## Co2 Ni1 Pt1 [#139]
r2SCAN+rVV10 results
magnetic moment per atom: 1.24 μB/atom

## SbVS4 [P3m1]
DFT-PBEsol results
magnetic moment per atom: 0.18 μB/atom

## Al4 C1 Ni12 [#123]
DFT-PBE results
magnetic moment per atom: 0.04 μB/atom

## CdMnS2 [Cm]
PBE0 results
magnetic moment per atom: 0.00 μB/atom

## B6 Mn21 Pb2 [#225]
DFT-PBE results
magnetic moment per atom: 0.79 μB/atom

## MnFe3 [P4/mmm], +3% biaxial strain in the (100) plane, other dimensions held
DFT-PBEsol results
magnetic moment per atom: 1.86 μB/atom

## Mn3 Ni2 Pt1 Sb3 [#156], -3% equibiaxial strain in (0001), other strain components zero
AM05 results
magnetic moment per atom: 1.33 μB/atom

## As2 Cu1 Mn2 O8 [#14]
PBE+U results
magnetic moment per atom: 0.69 μB/atom

## Hf2 O8 Ti1 V1 [#3], +1.2% [010] uniaxial strain
DFT-PBEsol results
magnetic moment per atom: 0.08 μB/atom

## CrSBr [Pmmn], spins ferromagnetic
DFT-PBEsol results
magnetic moment per atom: 1.00 μB/atom
experiment: CrSBr (orthorhombic layered van der Waals, Pmmn): saturation moment per atom 0.9167 μB (single crystal, in a saturating field, magnetization)

## FeNiB2 [P21/c]
DFT-r2SCAN results
magnetic moment per atom: 0.39 μB/atom

## Ce1 Ga2 Sb1 Ti2 [#99]
DFT-PBE results
magnetic moment per atom: 0.15 μB/atom

## Co2 Hf1 Ni1 Si4 [#6], lattice parameters set to HfCo2PdSi4 values
DFT-r2SCAN results
magnetic moment per atom: 0.10 μB/atom

## Co2 W1 [#164]
MS2 results
magnetic moment per atom: 1.01 μB/atom

## O4 Ta1 V1 [#119], (110) in-plane biaxial strain of -1%
LAK results
magnetic moment per atom: 0.33 μB/atom

## C2 Cu1 Fe1 O6 [#148], (0001) in-plane biaxial strain of -0.75%
PBE+D2 results
magnetic moment per atom: 0.50 μB/atom

## Cu1 Ge2 O5 Sn1 [#156], +1.5% equibiaxial strain in (0001), other strain components zero
DFT (LDA) results
magnetic moment per atom: 0.04 μB/atom

## TiHf2NbO8 [Cmm2], +3% shear strain between [001] and [100]
vdW-DF2 results
magnetic moment per atom: 0.08 μB/atom

## C3 Ge2 Sn2 V3 [#156], lattice parameters set to Ge2Si3C3Sn2 values
DFT-PBE results
magnetic moment per atom: 0.08 μB/atom

## Fe1 Ir1 Re1 Ti1 [#99], lattice parameters set to TiReFeCo values
TPSS results
magnetic moment per atom: 0.41 μB/atom

## Co2 Ge2 Pd1 Ru1 [#187]
LAK results
magnetic moment per atom: 0.66 μB/atom

## Eu2STe [P4/mmm], +2% uniaxial strain along [001]
DFT-HSE06 results
magnetic moment per atom: 3.50 μB/atom

## MnBr2 [C2/m], +1.5% shear strain between [010] and [001]
DFT (LDA) results
magnetic moment per atom: 0.00 μB/atom

## Cd1 Cl4 Mn1, two-dimensional (2D) nanosheet
DFT-PBE results
magnetic moment per atom: 0.83 μB/atom

## Pd1 Re1 Se4 [#156], 0.5 GPa
rev-vdW-DF2 results
magnetic moment per atom: 0.16 μB/atom

## barium nickel tungstate [#225]
MS2 results
magnetic moment per atom: 0.20 μB/atom

## Fe5 Mn4 Pt1 [#123]
DFT-PBEsol results
magnetic moment per atom: 1.45 μB/atom

## P2 Ta1 V1 [#123]
DFT-PBEsol results
remark: not the ground state
magnetic moment per atom: 0.21 μB/atom

## InCrO3 [R3c]
PBE+U results
magnetic moment per atom: 0.60 μB/atom

## hexagonal iron germanide [#191]
WC results
magnetic moment per atom: 0.64 μB/atom
experiment: FeGe (cubic B20, P213): saturation moment per atom 0.5 μB

## NbReS2Se2 [P-6m2]
rev-vdW-DF2 results
magnetic moment per atom: 0.05 μB/atom

## Ge1 Mn1 Ni1 Ru1 [#216]
DFT-PBEsol results
magnetic moment per atom: 1.05 μB/atom